First-principles data

We ran HSE06 on substitutional selenium on the oxygen site (site 1 of 2) in Ca2ZrPbO6 in No. 146 (1 out of 24) and found that its lattice constant a is 5.768 Å, its lattice constant c is 14.73 Å, its mean distance from the doped site to its 4 nearest neighbours is 2.622 Å and its change in volume per atom is 3.628 %.

When substitutional sulfur on the chlorine site in Cs2NaFeCl6 (cesium sodium iron chloride) in No. 139 (1 out of 18) is calculated with r²SCAN, the lattice constant a is 7.318 Å, the lattice constant c is 10.36 Å, the mean distance from the doped site to its nearest neighbour is 2.070 Å and the change in volume per atom is -0.316 %.

When a sheet of Ge3S2Se4 is calculated with PBEsol (remark: doubtful: the k-mesh, or the interpolation on it, may be too coarse), the lattice constant a is 3.444 Å, the lattice constant b is 9.386 Å, the mean distance to the nearest neighbour is 2.465 Å, the height between the outermost atoms is 3.116 Å and the mean distance from Ge to its 6 nearest neighbours is 2.505 Å.

When Zn substituting for Al in Y2CoAl in P4/mmm (1 in 8) is calculated with r²SCAN, the lattice constant a is 3.487 Å, the lattice constant c is 7.146 Å, the mean distance from the doped site to its 14 nearest neighbours is 3.294 Å and the change in volume per atom is -0.332 %.

When substitutional zinc on the titanium site in L12 TiCo3 in No. 221 (1 out of 8) is calculated with r²SCAN (remark: doubtful), the lattice constant a is 3.587 Å, the mean distance from the doped site to its 12 nearest neighbours is 2.518 Å and the change in volume per atom is 0.046 %.

We ran r2SCAN+rVV10 on 1T-TiSe2 in P-3m1 and found that its lattice constant a is 3.541 Å and its lattice constant c is 6.086 Å. In the lab, TiSe2 (P-3m1) shows a = 3.536, c = 6.021 Å (1T, powder X-ray diffraction).

When β1-Cu3Al is calculated with r²SCAN, the lattice constant a is 5.784 Å. In experiments on it, a = 5.84 Å (DO_3).

When As substituting for Au in Nb3Au2 in I4/mmm (1 in 10) is calculated with r²SCAN, the lattice constant a is 3.400 Å, the lattice constant c is 15.35 Å, the mean distance from the doped site to its 14 nearest neighbours is 3.066 Å and the change in volume per atom is 0.235 %.

When Ag substituting for Pd in PdSnS4 in P2/m (12.5% Ag) is calculated with r2SCAN+D3(BJ), the lattice constant a is 5.415 Å, the lattice constant b is 3.618 Å, the lattice constant c is 6.226 Å, the mean distance from the doped site to its 6 nearest neighbours is 2.544 Å and the change in volume per atom is -0.861 %.

We ran HSE06 on substitutional phosphorus on the oxygen site (site 5 of 5) in Lu2Si2O7 (lutetium disilicate) in No. 11 (1 out of 28) and found that its lattice constant a is 5.120 Å, its lattice constant b is 7.993 Å, its lattice constant c is 7.306 Å, its mean distance from the doped site to its nearest neighbour is 2.087 Å and its change in volume per atom is 2.739 %.

When substitutional silver on the manganese site (11-fold site) in Mn2Ge in No. 194 (8.33% Ag-doped) is calculated with r²SCAN, the lattice constant a is 4.327 Å, the lattice constant c is 5.396 Å, the mean distance from the doped site to its 11 nearest neighbours is 2.780 Å and the change in volume per atom is 6.189 %.

When substitutional hafnium on the strontium site in SrAuIn2Ge in No. 107 (1 out of 5) is calculated with PBEsol, the lattice constant a is 4.456 Å, the lattice constant c is 11.83 Å, the mean distance from the doped site to its 16 nearest neighbours is 3.516 Å and the change in volume per atom is -2.427 %.

We ran r²SCAN on C substituting for N (next to 6 Ta) in Ta2VN3 in P-6m2 (1 in 12) and found that its lattice constant a is 2.897 Å, its lattice constant c is 8.407 Å, its mean distance from the doped site to its 6 nearest neighbours is 2.210 Å and its change in volume per atom is 0.505 %.

We ran PBEsol on CsUTiTe5 in No. 51 and found that its lattice constant a is 6.063 Å, its lattice constant b is 8.363 Å, its lattice constant c is 10.07 Å, its density is 6.875 g/cm³, its mean distance to the nearest neighbour is 3.004 Å and its mean distance from Ti to its 8 nearest neighbours is 2.842 Å. When it is measured, a = 6.13, b = 8.24, c = 10.363 Å (single crystal, 113 K, single-crystal X-ray diffraction, on the paper's own axes).

When Zr6CI12 in No. 148 is calculated with r²SCAN, the lattice constant a is 14.82 Å and the lattice constant c is 10.33 Å. As measured, it has a = 14.508, c = 10.007 Å (hexagonal axes).

When YbPtBi in F-43m is calculated with r²SCAN, the lattice constant a is 6.709 Å. Experimentally, it has a = 6.595 Å (MgAgAs type).